{"formula": "Mo2WB6", "sg": "R-3m, no. 166", "xc": "WC", "computed band-gap energy [eV]": 0.00}
{"formula": "Cd3Sn2ZnO6", "sg": "C2, no. 5", "xc": "DFT (LDA)", "computed band-gap energy [eV]": 1.34}
{"formula": "BaCaMg4Sb2Bi2", "sg": "Cm, no. 8", "xc": "LDA (VWN)", "computed band-gap energy [eV]": 0.76}
{"formula": "LiAlTe2", "sg": "P3m1, no. 156", "xc": "LC-ωPBE", "computed band-gap energy [eV]": 5.71}
{"formula": "CsK2Ag3C6", "sg": "C2/m", "xc": "DFT-HSE06", "computed band-gap energy [eV]": 3.57}
{"formula": "open-framework Si (Si24)", "case": "biaxially strained by -0.5% in the (010) plane", "xc": "DFT-HSE06", "computed band-gap energy [eV]": 1.03, "measured": "unstrained Si (Si24, orthorhombic, Cmcm): band gap 1.3 eV (direct, approximate value)"}
{"formula": "ScAgGa", "sg": "P-6m2, no. 187", "case": "ε_[1-100] = +1.5%, uniaxial", "xc": "DFT-HSE06", "computed band-gap energy [eV]": 0.00}
{"formula": "CdY2PbO6", "sg": "R3, no. 146", "xc": "DFT-HSE06", "computed band-gap energy [eV]": 2.95}
{"formula": "YbNi2Si2", "sg": "I4/mmm", "case": "+1.5% biaxial strain in the (100) plane", "xc": "DFT-HSE06", "computed band-gap energy [eV]": 0.00}
{"formula": "TlAsF6", "sg": "R-3m, no. 166", "xc": "GW (G0W0 from PBEsol)", "computed band-gap energy [eV]": 8.66}
{"formula": "Ba2Zn2SnAs", "sg": "P-6m2, no. 187", "case": "in the Ba2Au2SnAs lattice", "xc": "DFT-HSE06", "computed band-gap energy [eV]": 0.00}
{"formula": "Hf2Ti3Ir", "sg": "R-3m", "xc": "HISS", "computed band-gap energy [eV]": 0.00}
{"formula": "Z-phase TaCrN", "sg": "P4/nmm, no. 129", "case": "biaxially strained by +0.5% in the (100) plane", "xc": "DFT-PBEsol", "computed band-gap energy [eV]": 0.00}
{"formula": "MnAu2", "sg": "Immm, no. 71", "xc": "DFT-HSE06", "computed band-gap energy [eV]": 0.00}
{"formula": "ordered Mo0.5W0.5Pt5", "sg": "C2/m, no. 12", "xc": "DFT-HSE06", "computed band-gap energy [eV]": 0.00}
{"formula": "Ag2MgSiO4", "sg": "C2/m, no. 12", "xc": "optB88-vdW", "computed band-gap energy [eV]": 1.13}
{"formula": "GeS2", "sg": "P42/nmc, no. 137", "case": "strained +3.6% in shear between [100] and [001]", "xc": "DD-RSH-CAM", "computed band-gap energy [eV]": 2.76, "measured": "unstrained GeS2 (amorphous, glass): optical gap 3.2 eV (approximate)"}
{"formula": "LiZrIrPb", "sg": "F-43m", "xc": "vdW-DF-cx", "computed band-gap energy [eV]": 1.40}
{"formula": "RbZnSbCl6", "sg": "P312", "xc": "r²SCAN0", "computed band-gap energy [eV]": 5.15}
{"formula": "TiTaC", "sg": "I41md, no. 109", "xc": "r²SCAN+SOC", "computed band-gap energy [eV]": 0.00}
{"formula": "Sc2SbTe", "sg": "R-3m", "case": "on the lattice of Sc2SbSe", "xc": "DFT-HSE06", "computed band-gap energy [eV]": 0.00}
{"formula": "YPt2Sn", "sg": "Fm-3m, no. 225", "xc": "AM05", "computed band-gap energy [eV]": 0.00}
{"formula": "ZrHf2SSe5", "sg": "P3m1", "case": "on the lattice of ZrPt2SSe5", "xc": "HISS", "computed band-gap energy [eV]": 0.58}
{"formula": "gamma-InSe", "case": "biaxially strained by -1% in the (0001) plane", "xc": "HSE06+D3(BJ)", "computed band-gap energy [eV]": 1.34, "measured": "unstrained InSe (R3m): band gap 1.26 eV (300 K, Photoluminescence)"}
{"formula": "ZnIn2S2Se2", "sg": "P1, no. 1", "case": "at 6 GPa", "xc": "SCAN0", "computed band-gap energy [eV]": 3.18}
{"formula": "TaNbCo2Si2", "sg": "P-4m2, no. 115", "case": "biaxially strained by +0.75% in the (001) plane", "xc": "TASK", "computed band-gap energy [eV]": 1.29}
{"formula": "AlB2N3", "sg": "P3m1, no. 156", "case": "biaxially strained by +2% in the (11-20) plane", "xc": "PBE0", "computed band-gap energy [eV]": 4.96}
{"formula": "CuC4N3", "sg": "Ima2, no. 46", "xc": "HSE06+D3", "computed band-gap energy [eV]": 4.15}
{"formula": "PtAl4Ge", "sg": "P4/mmm", "xc": "r²SCAN+rVV10", "computed band-gap energy [eV]": 0.00}
{"formula": "Mg2ZnO3", "sg": "P-6m2, no. 187", "case": "+2% (0001) biaxial strain, out-of-plane dimension fixed", "xc": "GW (G0W0 from r²SCAN)", "computed band-gap energy [eV]": 3.83}
{"formula": "MoS2", "sg": "R3m, no. 160", "case": "in the MoSe2 lattice", "xc": "rVV10", "computed band-gap energy [eV]": 0.35}
{"formula": "ordered CdS0.5Se0.5", "sg": "Pmc21, no. 26", "xc": "B1WC", "computed band-gap energy [eV]": 1.76}